Computed values

Ga2Al2AsSb3 (Pm, no. 6), substitutional Pb on the Ga site (site 4 of 4), on 1 of 8 sublattice sites | LDA | theoretical electronic gap between occupied and empty levels: 0.000 eV
CdZn3O4 (Pmm2), Al substituting for Zn (site 2 of 2), 1 in 12 | HSE06 | theoretical width of the largest electronic gap close to EF: 1.683 eV | theoretical electronic gap between occupied and empty levels: 0.000 eV [expt.: CdZn3O4 (alloy, P63mc): band gap 2.46 eV (film, near-band-edge luminescence)]
Au5Ag4Al (P4/mmm, no. 123), (110) slab, 6.2 Å thick film | r²SCAN | DOS near EF (about ±0.2 eV): 0.313 states/eV per atom
chalcopyrite CuGaSe2, substitutional Si on the Ga site, dopant: Si, 25% | r²SCAN | lattice parameter a: 5.626 Å | c lattice constant: 11.14 Å | avg. dopant–NN distance (4 neighbors): 2.461 Å | relative change in volume per atom: 0.943 %
TiMo2W3PtAl (P1, no. 1) | r²SCAN | K0: 253 GPa
Zr2V3W (R-3m, no. 166) | HSE12s | DOS near EF (about ±0.4 eV): 1.224 states/eV per atom
CdI2-type HfTe2, substitutional Ni on the Hf site, on 1 of 9 sublattice sites | r²SCAN+rVV10 | lattice parameter a: 3.949 Å | c lattice constant: 6.754 Å | avg. dopant–NN distance (6 neighbors): 2.684 Å | relative change in volume per atom: -1.345 %
Sr2Ca2Zn3 (R-3m, no. 166), neutral Ca interstitial, supercell of 28 atoms | r²SCAN | DOS near EF (about ±0.4 eV): 0.761 states/eV per atom
Ba3ScTa2O9 (P-3m1), F substituting for O (next to 2 Ta), 1 in 18 | HSE06 | DOS near EF (about ±0.4 eV): 0.217 states/eV per atom
Fe2CoPt3 (Cmmm, no. 65), (010) slab, 5.7 Å thick film | r²SCAN | surface energy γ: 2.25 J/m²
MgAuF5 (P-1) | HSE06 | lattice parameter a: 3.818 Å | cell length b: 5.144 Å | c lattice constant: 5.460 Å
CdHg2S3 (Cc) | Stillinger-Weber (force field) | min. optical phonon freq. at Γ (imag. as negative): 63.82 cm^-1
UWC2 (Pnma, no. 62) | r²SCAN+D3(BJ) | DOS near EF (about ±0.4 eV): 0.906 states/eV per atom
MnPtPd2 (P4/mmm, no. 123) | r²SCAN | lattice parameter a: 3.906 Å | c lattice constant: 3.898 Å
Mg3TiRh4 (R-3m), (10-10) surface, 6.3 Å film | HSE06 | DOS near EF (about ±0.2 eV): 0.372 states/eV per atom
TiBi2 (I4/mcm, no. 140), (101) slab, 4.5 Å thick film | r²SCAN | DOS near EF (about ±0.2 eV): 0.624 states/eV per atom
Nb8As3P5 (Pmm2, no. 25), substitutional Sb on the P site (site 3 of 5), dopant: Sb, 20% | PBEsol | DOS near EF (about ±0.4 eV): 0.331 states/eV per atom
CdO, (101)-oriented film, thickness ≈ 10 Å, Hg substituted for the outermost Cd | PBEsol | theoretical minimum vertical band gap: 1.043 eV
Ba3Ti2MoO9 (P-3m1, no. 164), neutral vacant Ti site, supercell of 30 atoms | r²SCAN | DOS near EF (about ±0.4 eV): 0.000 states/eV per atom
Zr3Ag (Pm-3n, no. 223), substitutional Cd on the Ag site, on 1 of 8 sublattice sites | vdW-DF2 (remark: doubtful: it includes the strain energy of another functional's geometry) | substitution energy E_sub: -0.10 eV
orthorhombic perovskite ZnGeO3, substitutional Cu on the Ge site, on 1 of 8 sublattice sites | r²SCAN | substitution energy E_sub: 5.02 eV
CuF3, substitutional O on the F site in a sheet, on 1 of 24 sublattice sites | r²SCAN (remark: doubtful) | E_vac − E_VBM: 10.05 eV
In4Ag7AuBi2Sb2 (Cm, no. 8) | r²SCAN | mass density: 9.481 g/cc | avg. NN distance rNN: 2.886 Å | lattice parameter a: 10.74 Å | cell length b: 3.811 Å | c lattice constant: 17.74 Å | β (conventional cell): 90.02 °
Au4SiGeO6 (P1, no. 1) | r²SCAN | strong-absorption onset (α = 10 μm⁻¹): 3.011 eV | reflectance (589 nm): 18.66 % | refractive index at 589 nm: 2.515 | optical extinction coefficient at a wavelength of 589 nm: 0.107 | refractive index at 193 nm: 1.936 | optical extinction coefficient at a wavelength of 193 nm: 1.083